First-principles data

Crystal  Space group  Case  Theory  Result  expt.
Sc3HfAl8  Cm  neutral V_Sc (next to 12 Al, 1 Hf and 3 Sc), 36-atom supercell  GAM  near-Fermi-level density of states (DOS, window half-width ≈ 0.4 eV) 0.495 states/eV per atom  -
CoPtSe4  -  ultrathin sheet  N12  near-Fermi-level density of states (DOS, window half-width ≈ 0.4 eV) 0.761 states/eV per atom  -
MnO2  Pnnm  -  BEEF-vdW  near-Fermi-level density of states (DOS, window half-width ≈ 0.4 eV) 0.207 states/eV per atom; maximum atom-resolved spin moment 2.510 μB  MnO2 (rutile, P42/mnm): ordered moment = 2.34 μB (for Mn, neutron scattering)
Sc6RuTe2  P31m  -  rev-vdW-DF2  near-Fermi-level density of states (DOS, window half-width ≈ 0.4 eV) 0.981 states/eV per atom  -
Ta4W3  I4/mmm  neutral W_Ta (next to 9 Ta and 5 W), 35-atom supercell  HISS  near-Fermi-level density of states (DOS, window half-width ≈ 0.4 eV) 0.671 states/eV per atom  -
La2PdSi3  Fmmm  neutral V_Pd, 24-atom supercell  GGA-PBEsol  near-Fermi-level density of states (DOS, window half-width ≈ 0.4 eV) 0.477 states/eV per atom  -
Y2Ir4GaGe3  P-4m2  neutral V_Y, 30-atom supercell  r²SCAN  near-Fermi-level density of states (DOS, window half-width ≈ 0.4 eV) 0.430 states/eV per atom  -
TiPd2  I4/mmm  -  r2SCAN-L  near-Fermi-level density of states (DOS, window half-width ≈ 0.4 eV) 0.631 states/eV per atom  -